At the PET-OMAD-S (machine-learned potential) level, Cu$_{5}$Hg$_{2}$Al (Fmmm) (remark: doubtful) shows a volume of 13.8 Å³ per atom.

According to PET-MAD-S 1.6 (machine-learned potential), CdHg$_{3}$Te$_{4}$ (Pmn2$_{1}$) has a volume of 35.5 Å³ per atom.

According to r²SCAN, ScZn$_{2}$ (P6$_{3}$/mmc) has a volume of 16.5 Å³ per atom.

At the OFR2 level, Ti3NbAl12 (Im-3m) shows a volume of 15.4 Å³ per atom.

According to PET-OMat-S (machine-learned potential), Au$_{3}$Cu$_{8}$ (C2/m) has a volume of 13.6 Å³ per atom.

According to GGA-PBEsol, Li5CaZn5Sn (Cm) has a volume of 17.0 Å³ per atom.

According to GGA-PBEsol, NiRu$_{4}$ (I4/mmm) has a volume of 12.9 Å³ per atom.

According to GGA-PBEsol, Sc$_{2}$Si$_{2}$O$_{7}$ (P2$_{1}$/c) has a volume of 11.4 Å³ per atom. In the lab, Sc2Si2O7 (C2/m) shows a volume of 11.47 Å³/atom (diffraction).